Simulation summary

Ge2SSe in Pmc21 | HSE06@PBE | theoretical Eg^dir 1.893 eV [measured: Ge2SSe (alloy, Pnma): smallest direct gap = 1.38 eV (polarised absorption and photoreflectance)]
CoNi2Al3 in Cmmm, orthorhombic, (100)-oriented surface, 6.1 Å film | GGA-PBEsol | electronic density of states near the Fermi level (within about 0.2 eV) 0.502 states/eV per atom
GaAlNAs in Pmc2_1, orthorhombic | GGA-PBE | formation energy -0.43 eV/atom
Hf4ZrTi2IrSi8 in Pm, monoclinic, aluminum substituting for silicon (site 8 of 8), 1 in 16 | r2SCAN meta-GGA | electronic density of states near the Fermi level (within about 0.4 eV) 0.394 states/eV per atom
V4Zn5 in I4/mmm, tetragonal, indium substituting for zinc (8-fold site), 6.67% In | WC (remark: doubtful: the average over energy may be far from the value at the Fermi level itself, and can even change the other way) | electronic density of states near the Fermi level (within about 0.4 eV) 0.622 states/eV per atom
AgAl3, (010) surface slab, about 12 Å thick ({110} on the underlying cubic axes), with Cu for the outermost Ag | r2SCAN+rVV10 | WF 4.22 eV
LiBiI4 in Imma, orthorhombic | r2SCAN meta-GGA | V/N 39.2 Å^3/atom
ordered SnS1.5Se0.5, 2D sheet | GGA-PBE | valence band maximum below the vacuum level 6.27 eV
ZrSnSSe3 in Cm, monoclinic, 2D sheet, 2 layers | r2SCAN meta-GGA (remark: doubtful) | E_vac − E_CBM 5.38 eV
sphalerite-type CdSe | GGA-PBEsol | V/N 28.2 Å^3/atom [measured: CdSe (P63mc): volume = 28.05 Å³/atom (diffraction)]
HfZrSeSO4, 2D sheet | HSEsol (remark: doubtful) | valence band maximum below the vacuum level 5.74 eV
wurtzite AlN in P63mc, Fe substituting for Al, under -0.5% of biaxial strain in the (0001) plane, 1 in 18 | GGA-PBEsol | maximum site-projected spin moment 3.706 Bohr magnetons
ordered WTe1.25Se0.75, 2D sheet | HSE06 hybrid DFT (remark: doubtful: it includes the strain energy of another functional's geometry) | ΔE_mix vs. isostructural 2D WTe2 and 2D WSe2 -0.293 meV atom⁻¹
Ru, (11-20)-oriented surface, 8.2 Å film | GGA-PBE | electronic density of states near the Fermi level (within about 0.2 eV) 1.482 states/eV per atom
α-PbO2-type GeO2, (010)-oriented surface, 13.5 Å film | PBE0@PBE | valence band maximum below the vacuum level 9.51 eV
ordered Ge0.5Si0.5O2 in Cmmm, orthorhombic, (100)-oriented surface, 12.1 Å film | GGA-PBEsol | valence band maximum below the vacuum level 8.04 eV